Calculations on D019 Mn3Ga (space group P63/mmc) with DFT (r2SCAN) yield an E_form of -0.2 eV/atom.
Calculations on CsClO4 (space group No. 85) with DFT (r2SCAN) yield a computed bandgap of 6.7 eV.
With DFT (r2SCAN), we obtain for CaAgSe2 (space group P1) a crystallographic density D_x of 5.24 g/cm^3, a formation energy ΔE_cp relative to the most competing phases of 35 meV/atom and an E_coh of 3.68 eV/atom.
Calculations on Fe3Cr2O6 (space group P-1) with r²SCAN+U yield an E_form of -1.8 eV/atom.
Calculations on an Er3Ni4Ge4(001) slab (space group No. 71) (spin polarization neglected) with DFT (r2SCAN) yield a surface energy per unit area of 1.4 J m⁻².
Calculations on TiWO5 (space group No. 2) with DFT (r2SCAN) yield an E_form of -2.7 eV/atom.
Calculations on SrCu2Sn2Bi4 (space group No. 1) with DFT (r2SCAN) yield a volume of 30 Å^3/atom.
With r²SCAN+U, we obtain for CuFeRh2O5 (space group No. 36) a net magnetization of 0.0 μB/atom.
With DFT (r2SCAN), we obtain for AgInS2 (space group No. 166) a volume of 20 Å^3/atom. When it is measured, the volume is 19.76 Å³/atom (diffraction).
With r²SCAN+rVV10, we obtain for PtSb2 (space group No. 58) (spin polarization neglected) a volume of 24 Å^3/atom. Experimentally, PtSb2 (Pa-3) has a volume of 22.28 Å³/atom (diffraction).
With hybrid DFT (HSE06), we obtain for Sr2Zr7O16 (space group No. 148) a computed bandgap of 5.7 eV.
Calculations on baddeleyite-type LuOF with AFQMC on the volume (against r²SCAN) yield an AFQMC volume correction of 3.0 %.
Calculations on Pb3TiO4 (space group No. 8) with r²SCAN+U+rVV10 yield an E_form of -1.9 eV/atom.
With r²SCAN+rVV10, we obtain for Sn3O5Te (space group No. 29) an E_form of -1.6 eV/atom.
Calculations on Ag2InGaSe4 (space group No. 82) with r²SCAN+rVV10 yield an E_form of -0.5 eV/atom.
Calculations on LiPt2Ga (space group No. 225) with DFT (r2SCAN) yield a volume of 14 Å^3/atom.
With DFT (r2SCAN), we obtain for TaVRu2 (space group No. 225) a volume of 15 Å^3/atom.
With DFT (r2SCAN), we obtain for ScZrN (space group No. 160) a maximum local moment m_max of 0.11 μ_B, a net magnetization of 0.02 T and a Fermi-level spin polarization magnitude of 46 %.
With DFT (r2SCAN), we obtain for RuO2 (space group P42/mnm) an E_form of -1.2 eV/atom. In experiments on it, the formation enthalpy is -72.8 kcal/mol (298 K).
With DFT (r2SCAN), we obtain for CsMn2SbBr2 (space group No. 8) a crystallographic density D_x of 4.56 g/cm^3, a formation energy ΔE_cp relative to the most competing phases of 79 meV/atom, an E_coh of 3.08 eV/atom and a DOS(E_F) of 0.13 per eV per atom.
Calculations on a ZnGe(NH3)2S3(02-21) slab (space group No. 146) with DFT (r2SCAN) (remark: may be polar) yield a surface energy per unit area of 0.3 J m⁻².
Calculations on Sc2MoO5 (space group P-1) with DFT (r2SCAN) yield a crystallographic density D_x of 4.75 g/cm^3, a formation energy ΔE_cp relative to the most competing phases of 97 meV/atom and an E_coh of 6.59 eV/atom.
With DFT (r2SCAN), we obtain for FeRh2Al3 (space group P4/mmm) a B_0 of 161 GPa.
With r²SCAN+U, we obtain for Hf2TiO5 (space group No. 63) (spin polarization neglected) a volume of 13 Å^3/atom.